Computed values

Si by DFT-PBE => bulk modulus B_0 89 GPa [experiment: bulk modulus 98 GPa (diamond)]
AlB₃P₂As₂ (space group R3m, No. 160) by PET-OMAD-S (machine-learned potential) => bulk modulus B_0 118 GPa
Ag₃TaS₂Te₂ (space group Cmm2, No. 35) by PET-OMat-S (machine-learned potential) => bulk modulus B_0 21 GPa
EuMnO₂ (space group R-3m, No. 166) by PET-OMat-S (machine-learned potential) (remark: not the ground state) => bulk modulus B_0 110 GPa
ordered Hf₀.₅Ti₀.₅H₂ (space group R-3m, No. 166) by PET-MAD-S 1.6 (machine-learned potential) => bulk modulus B_0 127 GPa
ordered Sc₀.₈In₀.₂N (space group R-3m, No. 166) by BLYP => bulk modulus B_0 179 GPa
ordered Mg₀.₅Cd₀.₅Cl₂ (space group C2/m, No. 12) by DFT (LDA) => bulk modulus B_0 28 GPa
TiMoN (space group I-4m2, No. 119) by MACE-MPA-0 (machine-learned potential) => bulk modulus B_0 201 GPa
Ge4Te3S (space group R3m) by DFT-PBE => bulk modulus B_0 36 GPa
Co2Cu (space group P-3m1) by MACE-MPA-0 (machine-learned potential) => bulk modulus B_0 176 GPa
Sc2TaNbO8 (space group P2) by MACE-MPA-0 (machine-learned potential) => bulk modulus B_0 162 GPa
TaNb3N4 (space group Imm2) by PET-MAD-S 1.6 (machine-learned potential) => bulk modulus B_0 274 GPa
Rb₂Cd₈As₅P (space group Pm, No. 6) by SevenNet-l3i5 (machine-learned potential) => bulk modulus B_0 29 GPa
CeZr3O8 (space group Pm-3m) by SevenNet-l3i5 (machine-learned potential) => bulk modulus B_0 213 GPa
zinc-blende CuCl by GFN1-xTB (tight binding) => bulk modulus B_0 60 GPa [experiment: bulk modulus 40 GPa (cubic ZnS type, mean cation polyhedral modulus, equals crystal's by symmetry)]
ordered HgTe₀.₇₅Se₀.₂₅ (space group P-43m, No. 215) by Stillinger-Weber (force field) => bulk modulus B_0 44 GPa
B2 FeCo by DFT (r2SCAN) => bulk modulus B_0 199 GPa [experiment: bulk modulus 188 GPa (300 K)]
CoNiSi₄ (space group P4/mmm, No. 123) by PET-OMat-S (machine-learned potential) => bulk modulus B_0 151 GPa
ordered Hg₀.₈Zn₀.₂S (space group R3m, No. 160) by Stillinger-Weber (force field) => bulk modulus B_0 77 GPa
WCrPN (space group P3m1) by PET-OMat-S (machine-learned potential) => bulk modulus B_0 230 GPa
ZrTi2N3 (space group Immm) by PET-OMat-S (machine-learned potential) => bulk modulus B_0 247 GPa
InAl₃As₂Sb₂ (space group Pmm2, No. 25) by DFT-PBE => bulk modulus B_0 53 GPa
Al3GaN4 (space group P-43m) by PET-OMat-S (machine-learned potential) => bulk modulus B_0 186 GPa
LaSi2TaO8 (space group I-4m2) by DFT-PBEsol => bulk modulus B_0 194 GPa